First-principles data

1T-rhodium ditelluride (P3̄m1) by RPBE => N(E) within ~0.2 eV of EF 0.598 states/eV per atom, average band velocity magnitude at EF 5.349 10⁵ m/s
Hf2WVO8 (Cmmm), +1% biaxial strain in the (100) plane by r²SCAN => maximum distance from Hf to its first-shell neighbors 2.124 angstrom, (100) out-of-plane strain -0.364 %
ordered Mg₀.₂₅Zn₀.₇₅S (P3m1), using the CdZn₃S₄ cell parameters by GGA-PBEsol => G_Hill 28.22 GPa, Young's modulus (Voigt–Reuss–Hill average) 73.91 GPa, elastic modulus C11 105.7 GPa, elastic modulus C12 47.91 GPa, elastic modulus C13 37.47 GPa
BaCo2F8 (I4/mmm) by PBE+U => highest spin magnetic moment among all atomic sites 3.190 μ_B
H₂MnO₂, nanosheet, +1% in-plane biaxial strain by PBE+D2 => ionization potential (IP) 1.89 eV
ordered Mg₀.₂₅Hg₀.₃₇₅Zn₀.₃₇₅S (P3m1) by PW91 => harmonic mean of the directional hole effective masses 0.311 m_e
dicobalt silicide (P6₃/mmc) by r²SCAN (remark: doubtful: it includes the strain energy of another functional's geometry) => formation energy from the elements -0.21 eV/atom [experiment: Co2Si (Pnma): formation enthalpy = -123 kJ/mol (give or take 0.021, at 298 K, by Knudsen effusion mass spectrometry)]
Cd2MnO3 (Immm) by r²SCAN => highest spin magnetic moment among all atomic sites 4.520 μ_B
ZnNb2Se6 (P42/mnm), at 8 GPa by SCAN => N(E) within ~0.4 eV of EF 0.412 states/eV per atom
Mo2SSe3 (P-6m2), +1.5% biaxial strain in the (0001) plane, other dimensions held by PET-MAD-S 1.6+D3(BJ) (machine-learned potential) => total energy per atom referenced to zero strain 5.424 meV per atom, average in-plane normal stress (+ tensile, − compressive) 2.824 GPa
TiTaWAl₉ (Fmm2) by GGA-PBEsol => V/N 15.3 Å³/atom
MnPdCo₂ (P4mm) by PET-OMat-S (machine-learned potential) => bulk modulus B 162 GPa
ordered GaTe₀.₅Se₀.₂₅S₀.₂₅, nanosheet, -1.2% in-plane biaxial strain by HSE06@PBE => theoretical min. direct gap 2.262 eV
Ga₄NP₃ (R3m) by PET-MAD-S 1.6 (machine-learned potential) => bulk modulus B 94 GPa
barium monoferrite (BaFe₂S₄), +2.4% isotropic strain within the (001) plane by r²SCAN (remark: doubtful) => effective mass of electrons 2.93 m_e
La4O3S3 (P2/m), at 4.5 GPa by GGA-PBEsol => V/N 20.0 Å³/atom